Compound & Space group & Case & measured & Theory & Remark & Result \\
\hline
ordered Sc$_{0.25}$Al$_{0.75}$N & #38 & under 10 GPa & - & DFT-PBEsol & - & computed lowest direct bandgap 3.191 eV \\
SiAsS & #2 & uniaxial strain ε = +1.2% along [100] & - & HSE06+D3 & doubtful: two programs disagree under rVV10 & c 6.373 angstrom \\
Mg$_{2}$In$_{2}$O$_{5}$ & #160 & uniaxial strain ε = +3% along [0001] & - & DFT-r2SCAN & without LO-TO splitting & highest optical phonon frequency at Γ 701 1/cm \\
ordered In$_{0.25}$Ga$_{0.75}$N & #25 & under 4 GPa & In0.25Ga0.75N (alloy, wurtzite, P63mc): band gap 2.71 eV (film, spectroscopic ellipsometry) & HSEsol & - & computed band-gap energy 2.10 eV \\
Ag3TaS3Te & R3m & - & - & DFT-PBEsol & - & C13 20.39 GPa; C33 32.94 GPa; C44 18.00 GPa; ν$_{H}$ 0.286; longitudinal sound speed in the polycrystalline material 2.868 km s⁻¹; polycrystalline shear wave velocity 1.569 km s⁻¹ \\
BaPdAgCd & #160 & - & - & DFT-PBEsol & without LO-TO splitting & highest optical phonon frequency at Γ 168 1/cm \\
K$_{2}$CdO$_{2}$ & #139 & - & - & PET-OMat-S (machine-learned potential) & - & Hill-averaged shear modulus G$_{H}$ 14.22 GPa; VRH Young's modulus 36.23 GPa; C11 40.11 GPa; C12 10.70 GPa; C13 18.04 GPa; C33 85.04 GPa \\
LaYCuZn & #216 & - & - & DFT-HSE06 & - & K$_{0}$ 56 GPa \\
Ag2Cu2TiTe4 & I-42m & -1.5% biaxial strain in the (001) plane & - & DFT-HSE06 & - & strain component in the direction normal to (001) 1.500 % \\
Mg$_{2}$SiO$_{4}$ & #164 & biaxially strained by +1% in the (0001) plane & - & DFT-PBEsol & - & E$_{strained}$ − E$_{unstrained}$ 1.466 meV atom⁻¹; mean in-plane stress (negative in compression) 2.198 GPa \\
PtS & #84 & - & PtS (P42/mmc): volume 18.36 Å³/atom (diffraction) & DFT-r2SCAN & - & volume 17.2 A^3/atom \\
HfIrCu & #63 & biaxially strained by -0.8% in the (010) plane & - & DFT-PBEsol & - & D(E) averaged from about 0.2 eV below to about 0.2 eV above E$_{F}$ 0.561 states/eV per atom; E$_{strained}$ − E$_{unstrained}$ 1.878 meV atom⁻¹; mean in-plane stress (negative in compression) -2.431 GPa \\
B$_{5}$P$_{2}$AsBiSb & #1 & - & - & PET-OMat-S (machine-learned potential) & - & E$_{form}$ 0.15 eV per atom \\
TiTaSi$_{2}$ & #71 & - & - & MACE-MPA-0 (machine-learned potential) & - & Hill-averaged shear modulus G$_{H}$ 65.34 GPa; VRH Young's modulus 173.1 GPa; ν$_{H}$ 0.325; longitudinal sound speed in the polycrystalline material 5.668 km s⁻¹; polycrystalline shear wave velocity 2.888 km s⁻¹; θ$_{D}$ from elastic constants 389.8 K \\
CaSn$_{2}$Te$_{3}$ & #164 & - & - & DFT-r2SCAN & - & E$_{form}$ -0.78 eV per atom \\
CdHgSnSiBi4 & I-4 & - & - & MS0 & - & D(E) averaged from about 0.4 eV below to about 0.4 eV above E$_{F}$ 0.181 states/eV per atom \\